Simulation summary

crystal; space group; case; functional; remark; result; experiment
zinc-blende GaP; -; biaxially strained by -2.25% in the (001) plane, cell otherwise fixed; PBE+D3(BJ); -; effective mass of electrons 0.32 m_0; unstrained GaP (F-43m): electron mass = 0.35 m_e (298 K)
B2 RuGa; -; under biaxial strain of -1% in the (110) plane; PBEsol; -; V/N 13.2 Å³/atom; unstrained RuGa (Pm-3m): volume = 13.64 Å³/atom (diffraction)
ordered Si0.5Ge0.5; P-3m1; uniaxial strain ε = +3.6% along [0001]; PBEsol; -; "Voigt–Reuss–Hill shear modulus 51.32 GPa; polycrystalline Young's modulus (Hill) 124.0 GPa; elastic modulus C11 152.7 GPa; elastic modulus C12 43.34 GPa; elastic modulus C13 22.21 GPa; elastic modulus C33 158.4 GPa"; -
hcp Hf; -; -; rev-vdW-DF2; -; lowest zone-center optical phonon frequency (negative if imaginary) 66.01 cm⁻¹; -
HfNbC2; P4/nmm; 2/2 SL; PBEsol; -; compression modulus 282 GPa; -
hexagonal close-packed Lu; -; under biaxial strain of +2% in the (0001) plane; r2SCAN; -; V/N 29.9 Å³/atom; unstrained Lu (P63/mmc): volume = 29.69 Å³/atom (diffraction)
ordered Ga0.5Al0.5Sb; P-4m2; -; PBEsol; -; V/N 29.0 Å³/atom; -
rock-salt ZrC; Fm-3m; at 6 GPa; PBEsol; -; "cell parameter a 4.634 Å; calculated density 6.891 g/cm^3; average nearest-neighbor distance ⟨dNN⟩ 2.317 Å; shortest C–X distance (X in the first shell) 2.317 Å; longest C bond length in the first coordination shell 2.317 Å; relative volume change -2.390 %"; "ZrC (B1 (NaCl), Fm-3m) at ambient pressure: density = 6.59 g/cm³; ZrC (Fm-3m) at ambient pressure: a = 4.7 Å"
zinc-blende CdSe; -; biaxially strained by +1% in the (001) plane, cell otherwise fixed; PBEsol; -; calculated electronic band gap 0.42 eV; unstrained CdSe (zincblende, F-43m): band gap = 1.67 eV
ordered Mg0.5Hg0.5S; P-4m2; uniaxial strain ε = -1% along [001]; PBEsol; -; "vL (polycrystal) 3.995 km/s; transverse elastic wave velocity in the polycrystal 1.804 km/s; Debye temperature from elastic constants 210.4 K"; -
ordered Cd0.75Hg0.25Te; P-43m; -; PBEsol; doubtful: the gap is so narrow that the bands may be inverted; effective mass of electrons 0.02 m_0; -
ordered Sr0.5Ca0.5Pd2P2; Cmmm; -; LAK; doubtful: it includes the strain energy of another functional's geometry; formation energy per atom -0.76 eV atom⁻¹; -